DFT results

- Rh2PdH5 [P3m1]: DFT-r2SCAN magnetization M 0.00 μB/atom
- trigonal Cs2CN2 [No. 164], spin-unpolarized: DFT-r2SCAN formation energy -0.45 eV/atom
- P4N4Cl8 [I-4]: r2SCAN+rVV10 mean atomic volume 21.6 A^3/atom; vs experiment: P4N4Cl8 (Pnma): volume = 22.48 Å³/atom (120 K, diffraction)
- LuBiSe3 [C2/m]: DFT-HSE06 calculated electronic band gap 1.71 eV
- monoclinic OsLiO4 [No. 12]: DFT-r2SCAN crystallographic density D_x 6.70 g/cm³, energy relative to competing phases 61 meV/atom, cohesive energy (E_coh) 4.83 eV/atom
- cubic LiCsSO4 [No. 216]: DFT-PBEsol magnetization M 0.00 μB/atom
- orthorhombic VScGdB6 [No. 51]: DFT-PBE mean atomic volume 10.1 A^3/atom
- triclinic Ag3TlTe2 [No. 2]: r2SCAN+rVV10 magnetization M 0.00 μB/atom